Calculated properties

| Compound | Space group | Functional | Bulk modulus [GPa] | experiment |
|---|---|---|---|---|
| double perovskite Ba2ScNbO6 | Fm-3m | DFT (r2SCAN) | 160 | - |
| Ti₅C₄N | No. 166 | r²SCAN+rVV10 | 273 | - |
| Nb₂Te | No. 129 | r²SCAN+D4 | 66 | - |
| CdZnSe₂ | No. 33 | r²SCAN+rVV10 | 60 | - |
| CoNiPt₂ | No. 123 | DFT (r2SCAN) | 228 | - |
| SrCaZn | No. 129 | DFT (r2SCAN) | 22 | - |
| Sc₄SbS₂ | No. 63 | r²SCAN+rVV10 | 94 | - |
| Mn₃O₅(OH) | No. 62 | DFT (r2SCAN) | 135 | - |
| Sc₆FeAs₂ | No. 189 | r²SCAN+rVV10 | 82 | - |
| ThCo₂Sn₂ | No. 129 | DFT (r2SCAN) | 104 | - |
| Be₂TeS | No. 122 | DFT (r2SCAN) | 75 | - |
| V2Si | Pnma | DFT (PBEsol) | 201 | - |
| CsPaO₃ | No. 221 | DFT (r2SCAN) | 142 | - |
| Ga3Te | R-3m | r²SCAN+rVV10 | 51 | - |
| sulvanite-type copper tantalum telluride | - | r²SCAN+rVV10 | 38 | - |
| La₄Ir₆O₁₉ | No. 197 | DFT (r2SCAN) | 137 | - |
| Ru2VGa | Fm-3m | DFT (r2SCAN) | 261 | - |
| CrHf4N5 | R-3m | DFT (r2SCAN) | 272 | - |
| Tb2PtAl6Si4 | R-3m | DFT (r2SCAN) | 93 | - |
| MnPt₁₂In₃ | No. 123 | DFT (r2SCAN) | 220 | - |
| Y4TiN5 | I4/mmm | DFT (r2SCAN) | 176 | - |
| Mn₄Co₅Ga | No. 123 | DFT (r2SCAN) | 191 | - |
| NaYMnWO₆ | No. 4 | r²SCAN+U | 134 | - |
| La4N3F | Cmmm | DFT (r2SCAN) | 117 | - |
| BaV₁₀O₁₇ | No. 15 | r²SCAN+U | 176 | - |
| Mg₃ZnTe₄ | No. 215 | r²SCAN+rVV10 | 41 | - |
| MnFe₂Ge₃ | No. 65 | DFT (r2SCAN) | 106 | - |
| ε-tantalum mononitride | No. 189 | DFT (r2SCAN) | 327 | bulk modulus = 288 GPa (powder, synchrotron X-ray diffraction in a diamond anvil cell) |
| ScSbO₄ | No. 65 | r²SCAN+rVV10 | 198 | - |
| Si2BP | I-42d | DFT (r2SCAN) | 126 | - |
| Nb₄N₅ | No. 87 | DFT (r2SCAN) | 290 | - |
| MnTi₂S₆ | No. 162 | DFT (r2SCAN) | 28 | - |